{"compound": "Zn4BiAs2", "space_group": "P1", "method": "PET-OMat-S (machine-learned potential)", "shear modulus (Hill average) [GPa]": 14.23, "Young's modulus (Hill average) [GPa]": 36.75, "Poisson's ratio (Hill average)": 0.291, "longitudinal speed of sound in a polycrystal [km/s]": 2.678, "transverse speed of sound in a polycrystal [km/s]": 1.453, "elastic Debye temperature [K]": 172.7}
{"compound": "MgP2O6", "space_group": "P-31m, trigonal", "system": "on the lattice of MgAs2O6", "method": "HSE06 hybrid DFT", "elastic constant C33 [GPa]": 155.1, "elastic constant C44 [GPa]": 45.23, "Poisson's ratio (Hill average)": 0.167, "longitudinal speed of sound in a polycrystal [km/s]": 7.750, "transverse speed of sound in a polycrystal [km/s]": 4.902, "elastic Debye temperature [K]": 746.6}
{"compound": "CrB-type TaB", "system": "+1% biaxial strain in the (001) plane", "method": "CHGNet 0.3.0 (machine-learned potential)", "volume [Å³/atom]": 11, "experiment": "unstrained TaB (Cmcm): volume = 11.21 Å³/atom (diffraction)"}
{"compound": "In2Al3P4Sb", "space_group": "Imm2, orthorhombic", "system": "on the lattice of In2Al3As4Sb", "method": "PET-OMat-S (machine-learned potential)", "shear modulus (Hill average) [GPa]": 33.83, "Young's modulus (Hill average) [GPa]": 79.09, "Poisson's ratio (Hill average)": 0.169, "longitudinal speed of sound in a polycrystal [km/s]": 4.994, "transverse speed of sound in a polycrystal [km/s]": 3.152, "elastic Debye temperature [K]": 343.7}
{"compound": "ScAl4N5", "space_group": "Immm, orthorhombic", "system": "-3.6% biaxial strain in the (001) plane, other dimensions held", "method": "MACE-MPA-0 (machine-learned potential)", "energy relative to the unstrained cell [meV/atom]": 44.72, "mean in-plane stress, positive in tension [GPa]": -23.85}
{"compound": "CrFePt2", "space_group": "C2/m, monoclinic", "method": "PET-OMat-S (machine-learned potential)", "volume [Å³/atom]": 13}
{"compound": "CaS2C2O6F6", "space_group": "R-3, rhombohedral", "system": "+2.4% biaxial strain in the (0001) plane", "method": "r2SCAN meta-GGA", "computed band gap [eV]": 7.4}
{"compound": "NiAl5", "space_group": "P-3m1, trigonal", "method": "MACE-MPA-0 (machine-learned potential)", "formation energy [eV/atom]": -0.2}